Calculated properties

orthorhombic ordered AlAs0.4Sb0.6 (Imm2)
functional: r²SCAN
hole eff. mass (directional harmonic avg.): 0.303 m_e

orthorhombic ZnLiCl3 (Cmc2_1)
functional: HSE06+D3(BJ)
min. optical phonon freq. at Γ (imag. as negative): 40.86 1/cm

rhombohedral Sr3BaO3 (R3m)
functional: HSE06
calculated band-gap energy: 0.77 eV

body-centered cubic V, +0.75% axial strain in the [111] direction
functional: r²SCAN
ρ0λ along c: 3.470 10⁻¹⁶ Ω m²
E(ε) − E(0): 0.223 meV per atom
uniaxial stress (+ tensile, − compressive): 0.466 GPa

Ta3NbTi2C6 (P3m1)
functional: HSE06
formation energy per atom: -0.86 eV per atom

orthorhombic Al2ZrZn3Ir6 (Immm)
functional: PBEsol
calculated band-gap energy: 0.00 eV

NiCuAl (Cmcm), -2.4% biaxial strain in the (010) plane
functional: PBEsol
remark: without LO-TO splitting
highest optical phonon frequency at Γ: 379 1/cm

tetragonal PbRh4La4Si3 (I4mm), keeping the Y4Rh4PbSi3 lattice
functional: PBEsol
electronic density of states near the Fermi level (within about 0.4 eV): 0.804 states/eV per atom

rhombohedral LaNa2O6I (R-3), -2% equibiaxial strain in (11-20)
functional: r²SCAN
static dielectric constant ε0: 13.9

Hf6CNO (P312), -1.5% uniaxial strain along [1-100]
functional: HSE06
mean atomic volume: 15.5 Å³ per atom

HfCo2Au (P4/mmm)
functional: r²SCAN
remark: without LO-TO splitting
highest optical phonon frequency at Γ: 250 1/cm

orthorhombic Bi2Ba2O7 (Imma)
functional: PBEsol
remark: without LO-TO splitting
highest optical phonon frequency at Γ: 613 1/cm

rhombohedral HfGe2Si3N8 (R-3m)
functional: PET-OMat-S+D3(BJ) (machine-learned potential)
bulk modulus: 235 GPa

tetragonal ordered Mg0.5Zn0.5Se (P-4m2), +0.75% equibiaxial strain in (001)
functional: WC
E(ε) − E(0): 0.471 meV per atom
mean in-plane stress σ∥ (positive = tensile): 0.410 GPa

ZrTi2W (P4/mmm)
functional: HSE06
calculated band-gap energy: 0.00 eV

tetragonal Co2TiSc (I4/mmm)
functional: r²SCAN
remark: doubtful
mean atomic volume: 14.4 Å³ per atom

tetragonal MoNb7 (I4/mmm)
functional: PBEsol
min. optical phonon freq. at Γ (imag. as negative): 112.0 1/cm

orthorhombic MoZr3Si2 (Cmmm)
functional: PBEsol
remark: without LO-TO splitting
highest optical phonon frequency at Γ: 343 1/cm

Ag2ZnSiS4 (Pmn21)
functional: PET-OMat-S+D3(BJ) (machine-learned potential)
formation energy per atom: -0.55 eV per atom

monoclinic MoW4Nb (C2/m)
functional: HSE06
Debye temperature from elastic constants: 396.6 K

rhombohedral PbBaSe2 (R-3m)
functional: HLE17
hole eff. mass (directional harmonic avg.): 0.523 m_e

La2PSb (P4/mmm)
functional: PET-OMat-S (machine-learned potential)
mean atomic volume: 31.5 Å³ per atom

monoclinic Mg2Si2PSb3 (C2)
functional: mBEEF
hole eff. mass (directional harmonic avg.): 0.263 m_e

tetragonal SnPtRhSc (I-4m2)
functional: PBEsol
electronic density of states near the Fermi level (within about 0.2 eV): 0.370 states/eV per atom
mean Fermi velocity ⟨vF⟩: 3.036 10⁵ m/s
polycrystalline shear modulus in the Voigt-Reuss-Hill approximation: 62.70 GPa
VRH Young's modulus: 167.7 GPa
elastic constant C11: 219.5 GPa
elastic constant C12: 136.0 GPa

Sc4Mo4Sn3Ge (I4mm)
functional: r²SCAN
density ρ: 7.010 g/cm³
mean nearest-neighbour distance: 2.791 angstrom
lattice parameter along the a axis: 5.554 angstrom
unit-cell parameter c: 15.24 angstrom
Mo-site bond length averaged over the 12 nearest neighbours: 2.971 angstrom

tetragonal HgO (I4/m)
functional: PBEsol
mean atomic volume: 19.7 Å³ per atom
measured: HgO (Imm2): volume = 16.13 Å³/atom (diffraction)

rock-salt BaO (Fm-3m), +0.5% equibiaxial strain in (110)
functional: PBEsol
E(ε) − E(0): 0.384 meV per atom
mean in-plane stress σ∥ (positive = tensile): 0.685 GPa

delafossite CuYO2 (R-3m), uniaxial [11-20] strain of +2%, laterally clamped
functional: PBEsol
remark: without LO-TO splitting
highest optical phonon frequency at Γ: 663 1/cm

orthorhombic MoB, +1.6% equibiaxial strain in (001)
functional: MACE-MPA-0 (machine-learned potential)
min. optical phonon freq. at Γ (imag. as negative): 151.4 1/cm

tetragonal ZrLaMg6 (P4/mmm)
functional: TPSS
mean atomic volume: 23.9 Å³ per atom

trigonal Sn3GeS2Se6 (P3m1)
functional: HSE12
calculated min. direct gap: 1.272 eV

Pd2SiGe2 (Cm)
functional: r²SCAN
min. optical phonon freq. at Γ (imag. as negative): 52.36 1/cm